Calculated properties

When AlBiO3 in Pbcm, No. 57 is calculated with DFT (r2SCAN), the average volume per atom is 15 Å^3/atom.
We ran r2SCAN+U on VMn2O4 in Cm, No. 8 and found that its formation energy from the elements is -2.2 eV/atom.
When ZnLi2S2 in P-4m2, No. 115 is calculated with r2SCAN+rVV10, the formation energy from the elements is -1.2 eV/atom.
When CuRbBr3 in Pbcn, No. 60 is calculated with r2SCAN+rVV10, the D_calc is 4.47 g/cm³, the energy relative to competing phases is 13 meV/atom and the cohesive energy per atom is 2.94 eV/atom.
When ScTl3F6 in P21/c, No. 14 is calculated with DFT (r2SCAN), the magnetic moment is 0.0 Bohr magnetons per atom.
When Au2BaO4 in Cmmm, No. 65 is calculated with hybrid DFT (HSE06), the calculated minimum direct band gap is 3.53 eV, the D_calc is 7.94 g/cm³ and the energy relative to competing phases is 63 meV/atom.
When PdGdLiGe in F-43m, No. 216 is calculated with DFT-PBE, the average volume per atom is 18 Å^3/atom.
When U6Be2Al in P6/mmm is calculated with DFT (r2SCAN), the formation energy from the elements is 0.0 eV/atom.
We ran DFT (r2SCAN) on Cr2Sc in I4122, No. 98 and found that its elastic shear modulus is 33 GPa and its Young's modulus is 85 GPa.
When RbFeF4 in P4/mbm is calculated with r2SCAN+U fit to orders, the spin-wave bandwidth (total-energy mapping method) is 37 meV, the Weiss temperature θ from a fit to spin-configuration energies is -371 K, the spin-wave velocity (total-energy mapping) is 14.8 km s⁻¹ and the Néel temperature in the mean-field approximation from a fit to the energies of magnetic configurations is 357 K.
When Be3Pd2Rh in P4/mmm, No. 123 is calculated with DFT (r2SCAN), the average volume per atom is 11 Å^3/atom.
We ran hybrid DFT (HSE06) on Cu2CsCl3 in Cmcm, No. 63 and found that its calculated minimum direct band gap is 3.57 eV and its D_calc is 3.60 g/cm³. When Cu2CsCl3 (Cmcm) is measured, the optical gap is 4.33 eV (film, 90 K, optical absorption).
When Mo3KS3 in P63/m, No. 176 is calculated with HSEsol, the formation energy from the elements is -0.9 eV/atom.
When Fe6Li17N12 in I222, No. 23 is calculated with DFT (r2SCAN), the average volume per atom is 9 Å^3/atom.
When Mn4ThCa2Si4 in Immm, No. 71 is calculated with DFT (r2SCAN), the formation energy from the elements is -0.5 eV/atom.
When LiIO4 in P21/c (pH: 7) is calculated with a Pourbaix diagram (r2SCAN, with tabulated energies of ions and oxides), the energy above the Pourbaix hull at pH = 7 and E = 1.23 V is 0.26 eV/atom, the mole fraction of constituent elements other than O and H leached or evolved as gas at 1.23 V, pH 7 is 100 % and the PBR based on oxygen-containing solid products (pH 7, 1.23 V) is 0.0.
When Mn2(CN2)S in P-6m2 is calculated with DFT (r2SCAN), the largest altermagnetic band splitting is 0.29 eV, the average AM spin splitting is 0.068 eV and the energy gain of the most stable altermagnetic configuration over the lowest non-altermagnetic one is 41.9 meV per magnetic atom.
When Os9Cu in P-6m2 is calculated with DFT-PBE, the bulk elastic modulus is 349 GPa.
We ran DFT-PBE on PrRbSe2 in P63/mmc, No. 194 and found that its formation energy from the elements is -1.7 eV/atom.
When CeCs2I6 in Fm-3m, No. 225 is calculated with DFT (r2SCAN), the magnetic moment is 0.0 Bohr magnetons per atom.
We ran r2SCAN+D4 on H4P2O2 in P21, No. 4 and found that its D_calc is 1.73 g/cm³ and its energy relative to competing phases is 129 meV/atom.
We ran r2SCAN+rVV10 on AlNa3S3 in C2, No. 5 and found that its average volume per atom is 22 Å^3/atom. In experiments on AlNa3S3 (P21/c), the volume is 22.22 Å³/atom (diffraction).
When Ti3Nb2RhSn3 in P63/mcm is calculated with DFT (r2SCAN), the D_calc is 7.94 g/cm³, the cohesive energy per atom is 5.06 eV/atom and the N(EF) is 0.91 per eV per atom.
We ran DFT (r2SCAN) on Ag3LiO2 in Ibam, No. 72 and found that its D_calc is 7.18 g/cm³, its energy relative to competing phases is -26 meV/atom and its cohesive energy per atom is 3.31 eV/atom. In the lab, it shows a density of 7.04 g/cm³.
We ran r2SCAN+U on Cs2FeSiO4 in Pc and found that its D_calc is 4.92 g/cm³ and its energy relative to competing phases is 16 meV/atom.
We ran r2SCAN+rVV10 on AgCs2AsCl6 in P4mm, No. 99 and found that its D_calc is 3.89 g/cm³ and its cohesive energy per atom is 3.05 eV/atom.
We ran r2SCAN+rVV10 on Pb2Ca5S2I10 in P3m1, No. 156 and found that its average volume per atom is 37 Å^3/atom.
We ran r2SCAN+U on pyrochlore-type lead titanate and found that its formation energy from the elements is -2.4 eV/atom. Measurements on PbTiO3 (P4mm) find a formation enthalpy of -1194 kJ/mol (298 K, Kubaschewski's thermochemical tables).
When NiSi3P4 in Pmn21, No. 31 is calculated with DFT-PBE, the magnetic moment is 0.0 Bohr magnetons per atom.
We ran r2SCAN+U+rVV10 on ReCoCl6 in P-6, No. 174 and found that its calculated band gap Eg is 0.8 eV.
We ran DFT (r2SCAN) on UPa2Sb2N3 in P4/nmm, No. 129 (remark: the magnetic order is undecided) and found that its maximum local magnetic moment is 1.54 μ_B, its magnetisation μ0M is 0.21 T, its absolute spin polarisation at the Fermi level is 74 % and its energy of the lowest non-ferromagnetic order relative to the ferromagnetic state is 0.0 meV per magnetic atom.
We ran DFT (r2SCAN) on WCoP in Pnma and found that its formation energy from the elements is -0.4 eV/atom.